First-principles data

Formula & Symmetry & Case & Method & Remark & Result & experiment \\
\hline
ordered Cs$_{1.5}$K$_{0.5}$HfO$_{3}$ & Pmc2$_{1}$ & - & Boltzmann equation in the hybrid HSE06 & - & wave-like tunneling fraction of κ$_{L}$ at 300 K from the Boltzmann transport equation with HSE06 33.00 %; κ$_{ph}$ anisotropy ratio (max/min, 300 K, HSE06-BTE) 3.52; κ$_{L}$ along the lowest-κ direction at 300 K (HSE06, BTE) 0.42 W/mK; mean ratio of phonon linewidth to phonon frequency at 300 K from the Boltzmann equation with HSE06 force constants 6.80 %; average lattice thermal conductivity at 300 K (HSE06) 0.82 W/mK & - \\
indium gallium nitride InGa$_{2}$N$_{3}$ & Cc & - & r2SCANh & - & calculated smallest direct band-gap energy E$_{g}$,dir 1.97 eV; calculated E$_{gap}$ with SO coupling 1.96 eV; volumetric mass density 6.55 g/cm³; energy above the convex hull of competing phases 26 meV/atom & - \\
magnesium tin nitride & Cmmm & start: r²SCAN & G0W0 from r2SCAN & - & minimum over k of E$_{c}$(k) − E$_{v}$(k) in r2SCAN-based G0W0 2.27 eV; minimum direct gap minus fundamental gap from G0W0 on top of r2SCAN 0.00 eV & MgSnN2 (alloy, Fm-3m): band gap 2.3 eV \\
Cs$_{4}$HgGa$_{12}$Sb$_{6}$P$_{4}$ & R-3 & - & DFT-r2SCAN & - & magnetic moment 0.00 μB per atom & - \\
cobalt aluminum oxide CoAl$_{3}$O$_{6}$ & R3 & - & DFT-HSE06 & - & calculated E$_{g}$ 4.77 eV & - \\
wurtzite BAs & P63mc & - & HSEsol & - & high-frequency relative permittivity 8.77; lowest Γ-point optical vibrational wavenumber 138 cm⁻¹; highest zone-centre phonon wavenumber with the longitudinal-optical (LO) correction 733 cm⁻¹ & - \\
Al2GeSe & I-42d & - & DFT-HSE06 & - & average volume per atom 23.8 A^3/atom & - \\
Sr$_{2}$CuO$_{2}$F$_{2}$ & I4/mmm & - & r2SCAN+U & - & volumetric mass density 5.10 g/cm³; energy above the convex hull of competing phases 21 meV/atom & - \\
lithium hafnium nitride LiHf$_{3}$N$_{4}$ & Pm-3m & spin-orbit: if heavy & Ziman's formula (on r2SCAN's electron-phonon coupling, with PBEsol's spin-orbit correction) & - & d ln ρ$_{e}$-ph/dT at T = 300 K (r2SCAN, SOC-corrected where applicable) 0.464 % per K & - \\
potassium lithium vanadium oxide K$_{2}$LiVO$_{4}$ & P2$_{1}$/c & - & DFT-HSE06 & - & calculated E$_{g}$ 5.63 eV & - \\
Cs$_{2}$ZnAlAs$_{2}$Br & I-4m2 & - & DFT-HSE06 & - & calculated smallest direct band-gap energy E$_{g}$,dir 1.16 eV & - \\
lithium copper oxide LiCuO$_{2}$ & P2$_{1}$/c & - & r2SCAN+U+rVV10 & - & magnetic moment 0.00 μB per atom & - \\
Mo-Zn-Al compound MoZnAl$_{2}$ & I4/mmm & - & DFT-r2SCAN & - & magnetic moment 0.00 μB per atom & - \\
strontium hafnium sulfide SrHfS$_{2}$ & P6$_{3}$/mmc & - & DFT-r2SCAN & - & shear modulus of elasticity 57 GPa; Young's modulus 142 GPa & - \\
ruthenium beryllium silicide RuBeSi & I4mm & - & DFT-HSE06 & - & HSE06 minimum same-k energy spacing from the lowest conduction band to the next near the conduction band minimum (up to 5 eV) 2.18 eV & - \\
ordered Sc$_{2}$Hf$_{0.5}$Ti$_{0.5}$N$_{3}$ & C2 & - & DFT-r2SCAN & - & average volume per atom 11.0 A^3/atom & - \\
magnesium nickel manganese fluoride MgNiMnF$_{6}$ & P4$_{2}$nm & - & r2SCAN+U & - & shear modulus of elasticity 41 GPa; Young's modulus 108 GPa & - \\
Si$_{17}$C$_{18}$ & Cm & - & DFT-r2SCAN & without LO-TO splitting & ω$_{max}$(Γ) 967 cm⁻¹ & - \\
CaP4 & P21/c & wavelength: 630, thickness: 600, diameter: 10, bias: 0.5, gap: HSE06, bands: semilocal & a photodiode's simulation (drift-diffusion, with HSE06's gap and AMSET on r2SCAN's bands) & - & photodetector bandwidth 6.15 GHz; QE (λ = 630 nm) 61 %; bandwidth-efficiency product 3.77 GHz; saturation current density J$_{sat}$ 1306.7 A/cm² & - \\
calcium ruthenium boride CaRu$_{4}$B$_{4}$ & P4$_{2}$/n & - & DFT-PBEsol & - & average volume per atom 12.1 A^3/atom & - \\
β-sodium ferrite & - & - & r2SCAN+U & - & formation energy -1.80 eV per atom & formation enthalpy -698.3 kJ/mol (orthorhombic, 298 K) \\
cesium titanium molybdenum oxide Cs$_{2}$TiMo$_{3}$O$_{12}$ & P321 & - & DFT-r2SCAN & - & formation energy -2.37 eV per atom & - \\
B2Co2Ho & I4/mmm & - & phonons alone in r2SCAN, at 300 K & - & electron mean free path λ at 300 K (r2SCAN) 12.2 nm & - \\
K$_{2}$Li$_{2}$Ba$_{4}$Ag$_{4}$Po$_{3}$Te$_{9}$ & Pmm2 & - & DFT-PBEsol & - & calculated E$_{g}$ 0.00 eV & - \\